Calculated properties

GaLuN2 [R-3m], in the unit cell of ScGaN2 by PBEsol → ⟨dNN⟩ 2.151 Å, ⟨dNN⟩ (Lu site, 6-fold coordination) 2.230 Å
K3NaO8Te2 [P-3m1] by PBEsol (remark: without LO-TO splitting) → highest phonon wavenumber at q = 0 (without LO–TO splitting) 818 1/cm
BaO6SrZr2 [Amm2], sheared by +1.12% between the [100] and [010] axes by PBEsol → E_strained − E_unstrained 0.441 meV/atom, shear component of the stress tensor 0.864 GPa
MoS2Te2W, freestanding sheet by PBEsol (remark: doubtful) → electron affinity (EA) 4.67 eV
PtS4Zr [P2/m], (100)-plane biaxial strain: +1.6% by PBE+D3(BJ) → lowest zone-centre optic mode frequency (negative when imaginary) -117.6 1/cm
gamma titanium aluminide by MS2 → lowest zone-centre optic mode frequency (negative when imaginary) 274.1 1/cm
AsBiGa12P6Sb4 [Cm] by PBEsol → ρ 5.195 g/cm³, ⟨dNN⟩ 2.424 Å, a-axis length 13.55 Å, b-axis lattice constant 12.20 Å, length of lattice vector c 7.042 Å, β (conventional cell) 100.0 °
ScB5P6 [P-62m], at 2 GPa by PBE+D3(BJ) → atomic volume 15.2 Å³ per atom
CoNiRuSi6 [Imm2] by PBE → E_f -0.39 eV/atom
Mo3S8Ta [Pmm2], -1.6% axial strain in the [001] direction by r2SCAN+D3(BJ) → electronic DOS in a window of about ±0.4 eV centered on the Fermi energy 0.214 states/eV per atom, E_strained − E_unstrained 3.278 meV/atom, σ_uniaxial (tensile > 0) -3.483 GPa
HfNb2Si4Ti [R3m] by MACE-MPA-0 (machine-learned potential) → lowest zone-centre optic mode frequency (negative when imaginary) 89.90 1/cm
Ba2O6SbV [P4/mmm], ISPIN = 1 by PBE (remark: doubtful: the average over energy may be far from the value at the Fermi level itself, and can even change the other way) → electronic DOS in a window of about ±0.4 eV centered on the Fermi energy 0.407 states/eV per atom
CuHfNaSe3 [Pnma], +3.6% axial strain in the [001] direction by PBEsol → atomic volume 22.0 Å³ per atom [expt.: unstrained CuHfNaSe3 (Pnma): volume 22.00 Å³/atom (diffraction)]
CoGeIrSi [Pmn21] by MACE-MPA-0 (machine-learned potential) (remark: doubtful: it relaxed to a cell whose proportions differ from the given one's by over 8%) → shear modulus (VRH average) 78.49 GPa, Hill Young's modulus EH 204.5 GPa
sigma-phase AlTa2, +1% axial strain in the [110] direction by r2SCAN → electronic DOS in a window of about ±0.4 eV centered on the Fermi energy 0.574 states/eV per atom, E_strained − E_unstrained 1.435 meV/atom, σ_uniaxial (tensile > 0) 2.743 GPa
MgZnO2 [P4/mmm], +3% biaxial strain in the (001) plane by LAK → E_strained − E_unstrained 12.72 meV/atom, half-trace of the in-plane stress tensor (compression negative) 7.228 GPa
PbTiO3 (PTO) [P63/mmc] by optB88-vdW → atomic volume 13.0 Å³ per atom [expt.: PbTiO3 (P4mm): volume 12.66 Å³/atom (90 K, diffraction)]
Li2O6TeZr [R3], (0001)-plane biaxial strain: -1.6% by SevenNet-0 (machine-learned potential) → atomic volume 10.9 Å³ per atom [expt.: unstrained Li2O6TeZr (R3): volume 10.69 Å³/atom (diffraction)]
CSi5N8 [I-4], -1.5% uniaxial strain along [001], other dimensions held by PBEsol → E_strained − E_unstrained 2.768 meV/atom, σ_uniaxial (tensile > 0) -6.396 GPa
GeSi5 [I-4m2], -1.5% biaxial strain in the (110) plane by PET-MAD-S 1.6 (machine-learned potential) → lowest zone-centre optic mode frequency (negative when imaginary) 120.7 1/cm
NbO8TiW2 [P2/m], (010)-plane biaxial strain: +3% by PBEsol → a-axis length 5.015 Å, b-axis lattice constant 2.738 Å, length of lattice vector c 10.03 Å, ρ 7.678 g/cm³, ⟨dNN⟩ 2.005 Å, shortest center-to-vertex distance in the Ti coordination polyhedron 1.985 Å
Co2FeMn [Pmmm] by PET-OMat-S (machine-learned potential) → bulk elastic modulus 110 GPa
rock-salt CdTe [Fm-3m] by WC → bulk elastic modulus 67 GPa [expt.: bulk modulus 68.7 GPa (6-coordinate, high-pressure phase)]
C2KLaO6 [Cm], (001)-plane biaxial strain: +3% by HSE06@PBE (remark: doubtful) → calculated energy band gap 7.72 eV